TPSS gives AlBN2 (R3m, rhombohedral) (biaxial ε∥ = +1%, (0001) plane) a computed Eg (direct) of 4.010 eV.

MACE-MPA-0 (machine-learned potential) gives Ba2HfTiSe6 (P-3m1, trigonal) (uniaxially strained by +1% along [0001]) a strain-induced change in total energy of 0.646 meV atom⁻¹ and a uniaxial stress σ (positive in tension) of 0.731 GPa.

GFN1-xTB (tight binding) gives zinc-blende GeC (F-43m) a computed Eg (direct) of 3.019 eV.

PET-OMat-S (machine-learned potential) predicts that w-BN has a ΔEf of -1.24 eV/atom. Experiment gives it a formation enthalpy of -263.2 kJ/mol, or -1.364 eV/atom (powder, 298.15 K, fluorine bomb calorimetry).

DFT (PBE) gives Cd2HfSnO6 (I4/m, tetragonal) a ρ of 7.925 g/cc, a nearest-neighbor distance averaged over all atoms of 2.131 angstrom, an a-axis lattice constant of 5.677 angstrom, a cell length c of 8.037 angstrom and an average distance from the Cd site to its 8 nearest neighbors of 2.635 angstrom.

DFT (PBE) gives ZnSe a bulk modulus B0 of 57 GPa. In the lab, it shows a bulk modulus of 61.8 GPa.

DFT (PBE) gives HfPtSi2 (Pmc21, orthorhombic) a computed bandgap energy of 0.00 eV.

PBE+D3(BJ) gives HfSnS2Se2 (P2/m, monoclinic) (biaxial ε∥ = +1%, (100) plane) a volume per atom of 24.2 A^3/atom.